First-principles data

- Al$_{2}$CS in I$\bar{4}$2d, No. 122: LDA volume 15.0 Å³/atom
- Zr$_{2}$AgAl in P4/mmm, No. 123, under uniaxial strain of +1% in the [110] direction: PET-OMAD-S (machine-learned potential) volume 18.9 Å³/atom
- L10 ZnPt in P4/mmm: HSE06 volume 14.3 Å³/atom; vs experiment: volume 14.40 Å³/atom (diffraction)
- ZrNi2Si2 in I4/mmm, -1.5% biaxial strain in the (110) plane: PBEsol volume 13.2 Å³/atom; vs experiment: unstrained ZrNi2Si2 (I4/mmm): volume 13.61 Å³/atom (diffraction)
- Cs$_{2}$KRbAu$_{2}$P$_{2}$ in Pm, No. 6, at 2 GPa: LDA volume 27.7 Å³/atom
- In$_{2}$Te in R$\bar{3}$m, No. 166: r2SCAN volume 31.2 Å³/atom
- In$_{2}$Ga$_{2}$BAs$_{5}$ in I$\bar{4}$m2, No. 119, under uniaxial strain of +3% in the [110] direction: r2SCAN volume 23.2 Å³/atom
- LaAuSO$_{2}$ in P2$_{1}$, No. 4, biaxial ε$_{∥}$ = -2.4%, (001) plane: PBEsol volume 19.3 Å³/atom